Simulation summary

TaMnCoAl (F-43m) by evGW0@r²SCAN → theoretical direct gap Eg,dir 0.391 eV
Ba2LaAu (P4/mmm) by r2SCAN meta-GGA → basal-plane resistivity scaling figure of merit (ρ0λ) 14.08 10⁻¹⁶ Ω m², ρλ along the c-axis 17.73 10⁻¹⁶ Ω m²
TaPd6Sn (P4/mmm) by GGA-PBEsol (remark: without LO-TO splitting) → highest Γ-point phonon frequency 216 1/cm
sinoite (Si2N2O) by r²SCAN+D3(BJ)-ATM → mean atomic volume 11.8 Å^3/atom; vs expt.: volume 11.82 Å³/atom (diffraction)
ZnZrRuRh (F-43m) by WC → electronic density of states near the Fermi level (within about 0.2 eV) 0.719 states/eV per atom, average Fermi velocity 3.999 10⁵ m/s
Ta2Al (P-62m) by r²SCAN+rVV10 → mean atomic volume 17.3 Å^3/atom
Ag2ZnSiTe4 (I-4) by DFT-LDA → hole effective mass mh* harmonically averaged over directions 0.157 mₑ
K4Pd2S3O3 (Cm) by r2SCAN meta-GGA (remark: doubtful) → hole effective mass mh* harmonically averaged over directions 3.181 mₑ
half-Heusler ScRhTe by PET-OMAD-S (machine-learned potential) → mean atomic volume 20.2 Å^3/atom
Hf3TaC4 (P4/mmm) by PET-MAD-S 1.6 (machine-learned potential) → lowest Γ-point phonon frequency excluding acoustic modes (imaginary reported as negative) 98.11 1/cm
ScZrTi2P2 (I4mm) by GGA-PBEsol (remark: without LO-TO splitting) → highest Γ-point phonon frequency 362 1/cm
SrPdGe3 (Fmm2) by DFT-LDA → mean atomic volume 19.6 Å^3/atom